DFT results

C6H10N6O4 in P-1 by r2SCAN+rVV10 => volume per atom 8 Å3/atom [experimental value: volume 9.12 Å³/atom (298 K, diffraction)]